Calculated properties

DFT (PBEsol) predicts that tetragonal ordered TiMnAl₁.₅Ga₀.₅ [I4mm] has a magnetic moment of 0.60 μB/atom.
DFT-LDA gives Co3CuAl2 [P4mm] (+3% biaxial strain in the (001) plane) a magnetic moment of 0.38 μB/atom.
revTPSS predicts that cubic MnCo₂Pb [Fm3̄m] has a magnetic moment of 1.29 μB/atom.
PBEsol+U predicts that BaSrCrTaO6 [F-43m] (at 8 GPa) (remark: not the ground state) has a magnetic moment of 0.30 μB/atom.
TASK predicts that hexagonal CaNi₃Zn₂ [P6/mmm] (same cell size and shape as CaNi₃Al₂) has a magnetic moment of 0.00 μB/atom.
WC gives L21 GdPd₂In (biaxially strained by +2% in the (001) plane) a magnetic moment of 1.79 μB/atom.
HSE06 hybrid DFT gives orthorhombic VCrPt₄ [Pmmm] ([010] axis strained uniaxially by +3%) (remark: doubtful: the cells may be in different spin or electronic states, so their differences needn't come from the stated change) a magnetic moment of 0.85 μB/atom.
PBEsol+SOC gives tetragonal CrAg₈ [I4/mmm] a magnetic moment of 0.49 μB/atom.
DFT (PBEsol) predicts that tetragonal NiCo₂Cd₃ [P4/mmm] (same cell size and shape as NiCo₂Al₃) has a magnetic moment of 0.07 μB/atom.
r2SCAN+rVV10 predicts that Sr2LaFeRu2O9 [P-3m1] has a magnetic moment of 0.60 μB/atom.
LDA (VWN) predicts that tetragonal TaCo₂Ni [P4/mmm] has a magnetic moment of 0.16 μB/atom.
HSE06 hybrid DFT predicts that CsCoS2 [Immm] (-2.4% uniaxial strain along [001]) has a magnetic moment of 1.00 μB/atom.
DFT-LDA predicts that tetragonal CoAg₂SnSe₄ [I4̄] (remark: not the ground state) has a magnetic moment of 0.32 μB/atom.
HSE06 hybrid DFT gives Hf2VC [P63/mmc] a magnetic moment of 0.46 μB/atom.
HSE06 hybrid DFT gives tetragonal Ba₂Au₂CoO₂Se₂ [I4/mmm] (same cell size and shape as Ba₂Ag₂CoO₂Se₂) a magnetic moment of 0.33 μB/atom.
Measurements on unstrained MnGaGe (P4/nmm) find a net moment of 0.553 μB/atom (at 4.2 K, from the saturation magnetisation). r2SCAN meta-GGA gives MnGaGe [P4/nmm] (-2.4% biaxial strain in the (100) plane) a magnetic moment of 0.96 μB/atom.
optB88-vdW+U predicts that hexagonal CrSnO₂ [P6₃/mmc] (biaxially strained by +1.5% in the (112̄0) plane, cell otherwise fixed) has a magnetic moment of 0.75 μB/atom.
DFT (PBEsol) gives cubic MoRuNiAl [F4̄3m] a magnetic moment of 0.25 μB/atom.
Experimentally, Fe3Sn (P63/mmc) has a saturation moment per atom of 1.7 μB (single crystal, 2 K, SQUID magnetometry). DFT-LDA predicts that hexagonal Fe₃Sn has a magnetic moment of 1.66 μB/atom.
DFT (PBEsol) gives tetragonal Au₁₀CoNi [I4/mmm] (remark: not the ground state) a magnetic moment of 0.17 μB/atom.
DFT-LDA gives trigonal CrHfAs₂ [P3̄m1] a magnetic moment of 0.00 μB/atom.
DFT (PBEsol) gives MoMn2Al [Fm-3m] a magnetic moment of 0.26 μB/atom.
r2SCAN+rVV10 gives monoclinic Mn₆SSe₂Te₃ [Pm] (remark: not the ground state) a magnetic moment of 2.50 μB/atom.
DFT-LDA predicts that trigonal NiIr₂ [P3̄m1] (same cell size and shape as RuIr₂) has a magnetic moment of 0.00 μB/atom.
Experimentally, Mn2CoAl (F-43m) has a saturation moment per atom of 0.5 μB (polycrystal, 5 K, SQUID magnetometry). r2SCAN+rVV10 predicts that cubic Mn₂CoAl [F4̄3m] (remark: doubtful: the run may have ended in a false, metastable or unconverged electronic or spin state) has a magnetic moment of 2.00 μB/atom.
Measurements on CrTe (P63/mmc) find a saturation moment per atom of 1.25 μB. DFT-LDA gives NiAs-type CrTe [P6₃/mmc] a magnetic moment of 1.48 μB/atom.
When unstrained Fe3Pt (Cu3Au (L1_2) type, ordered, Pm-3m) is measured, the saturation moment per atom is 2.2 μB (extrapolated to 0 K, magnetization). TM gives L12 Fe₃Pt [Pm3̄m] (biaxially strained by +1.2% in the (110) plane) a magnetic moment of 2.17 μB/atom.
M08-SO predicts that monoclinic CoSn₂I₆ [C2/m] has a magnetic moment of 0.33 μB/atom.
r2SCAN-L predicts that orthorhombic PdMn₃B₂ [Fmm2] has a magnetic moment of 1.19 μB/atom.
r2SCAN+SOC predicts that cubic Ca₄Fe [Pm3̄m] has a magnetic moment of 0.49 μB/atom.
HSE03 gives CrPt2Ni [P4/mmm] a magnetic moment of 1.19 μB/atom.
r2SCAN+SOC predicts that tetragonal Mn₂RhGe [P4/mmm] has a magnetic moment of 1.90 μB/atom.